DFT results

[r2SCANh] ZnHfTeO6 (space group P-31c): theoretical minimum direct energy gap = 4.68 eV, theoretical Eg^SOC = 4.63 eV, volumetric mass density = 7.63 g/cm³, E_compound − E_competing phases = 1 meV/atom
[HSE06 hybrid DFT] LiSrAgC₄ (space group #1): theoretical minimum direct energy gap = 3.80 eV
[HSE06+D3] ZrSnSe₂S (space group #62): theoretical minimum direct energy gap = 1.19 eV, volumetric mass density = 5.39 g/cm³, E_compound − E_competing phases = 43 meV/atom
[r2SCANh] rorisite (CaClF) (space group #129): theoretical minimum direct energy gap = 7.16 eV, volumetric mass density = 3.06 g/cm³, E_compound − E_competing phases = -28 meV/atom
[r2SCAN meta-GGA] NaCuFe₂S₄ (space group #31): theoretical minimum direct energy gap = 1.05 eV
[HSE06 hybrid DFT] Lu₂TeO₆ (space group #18): theoretical minimum direct energy gap = 5.26 eV, volumetric mass density = 8.00 g/cm³, E_compound − E_competing phases = 20 meV/atom
[r2SCAN meta-GGA] Tl₂CdI₂Cl₂ (space group #139): theoretical minimum direct energy gap = 2.84 eV
[HSE06 hybrid DFT] BaTeO₃ (space group #11): theoretical minimum direct energy gap = 3.91 eV [expt.: smallest direct gap = 3.8 eV (powder, diffuse reflectance)]
[HSE06 hybrid DFT] K3Bi2Br9 (space group P1): theoretical minimum direct energy gap = 4.10 eV
[HSE06 hybrid DFT] LiNbO3-type MgSnO₃: theoretical minimum direct energy gap = 4.26 eV
[r2SCAN meta-GGA] K₂Cd(N₃)₄ (space group #121): theoretical minimum direct energy gap = 4.13 eV
[HSE06 hybrid DFT] Ca₂BeF₆ (space group #5): theoretical minimum direct energy gap = 9.83 eV, volumetric mass density = 3.00 g/cm³
[HSE06 hybrid DFT] Sr2ScSbO6 (space group C2/m): theoretical minimum direct energy gap = 5.68 eV, volumetric mass density = 5.61 g/cm³, E_compound − E_competing phases = -97 meV/atom [expt.: Sr2ScSbO6 (tetragonal): density = 5.49 g/cm³]
[HSE06 hybrid DFT] Li₂CuVS₄ (space group #82): theoretical minimum direct energy gap = 1.80 eV
[r2SCAN meta-GGA] BaMn₂P₂ (space group #164): theoretical minimum direct energy gap = 1.19 eV
[DFT (PBE)] YbMgSc4O8 (space group F-43m): theoretical minimum direct energy gap = 0.07 eV
[HSE06+D3] VCl₂·2H₂O (space group #12): theoretical minimum direct energy gap = 4.23 eV, volumetric mass density = 2.39 g/cm³
[HSE06 hybrid DFT] NbSCl₃ (space group #15): theoretical minimum direct energy gap = 2.06 eV
[HSE06 hybrid DFT] BaSiO₃ (space group #33): theoretical minimum direct energy gap = 6.49 eV
[HSE06 hybrid DFT] Nd₂O₃ (space group #127) (remark: 4f levels left out): theoretical minimum direct energy gap = 2.19 eV [expt.: Nd2O3 (C-form, Ia-3): optical gap = 4.0 eV (film, 298 K, UV absorption edge)]
[HSE06 hybrid DFT] CsAu₃Se₂ (space group #164): theoretical minimum direct energy gap = 3.35 eV, volumetric mass density = 7.09 g/cm³, E_compound − E_competing phases = -58 meV/atom
[HSE06 hybrid DFT] CsSnI₃ (space group #12): theoretical minimum direct energy gap = 2.69 eV
[HSE06 hybrid DFT] BiSbTeSe₂ (space group #166): theoretical minimum direct energy gap = 0.09 eV [expt.: BiSbTeSe2 (tetradymite solid solution, R-3m): band gap = 0.3 eV (77 K, scanning tunneling spectroscopy)]
[DFT (PBE)] Ba₂CdAs₂ (space group #36): theoretical minimum direct energy gap = 0.43 eV